DFT results

At the r2SCAN+U level, AlTi2O5 in Cmcm shows a net magnetization of 0.13 T. According to DFT-r2SCAN, Cu3F6K in P1 has a net magnetization of 0.18 T and a spin polarisation P(EF) of -100 %. At the DFT-r2SCAN level, CoSc3Zr in C2/m shows a net magnetization of 0.014 T and a spin polarisation P(EF) of 5 %. According to DFT-r2SCAN, MnN6Th3 in Cmc2_1 has a net magnetization of 0.076 T and a spin polarisation P(EF) of 100 %. According to DFT-r2SCAN, CaCoGa4Ni2 in R-3m has a net magnetization of 0.11 T and a spin polarisation P(EF) of 2 %. According to DFT-r2SCAN, HfNi9Sc2 in P6_3/mmc has a net magnetization of 0.072 T and a spin polarisation P(EF) of -27 %. According to r2SCAN+rVV10, Rb3PaU3Se8 in R-3m has a net magnetization of 0.23 T. At the r2SCAN+U level, Y2V2O7 in P-1 shows a net magnetization of 0.15 T. At the DFT-r2SCAN level, La5Zn2Sn in I4/mcm shows a net magnetization of 0.041 T and a spin polarisation P(EF) of 2 %. At the DFT-r2SCAN level, CeNiPaS4 in P-1 shows a net magnetization of 0.078 T. At the DFT-r2SCAN level, NiPd2Pt in C2/m shows a net magnetization of 0.42 T and a spin polarisation P(EF) of -54 %. According to r2SCAN+U, MnNaO7P2 in P2_1 has a net magnetization of 0.35 T. At the DFT-r2SCAN level, Al2CoPt9 in P4/mmm shows a net magnetization of 0.23 T and a spin polarisation P(EF) of 5 %. According to r2SCAN+rVV10, Al4La12Mn3Se28 in P1 has a net magnetization of 0.029 T. At the r2SCAN+U level, La2MnNiO6 in C2/m shows a net magnetization of 0.50 T. In experiments on La2MnNiO6 (B-site ordered monoclinic double perovskite, P21/c), the saturation moment per atom is 0.425 μB (ceramic, 10 K, SQUID-VSM magnetometry). According to r2SCAN+rVV10, Fr2NaAmBr6 in Fm-3m has a net magnetization of 0.19 T.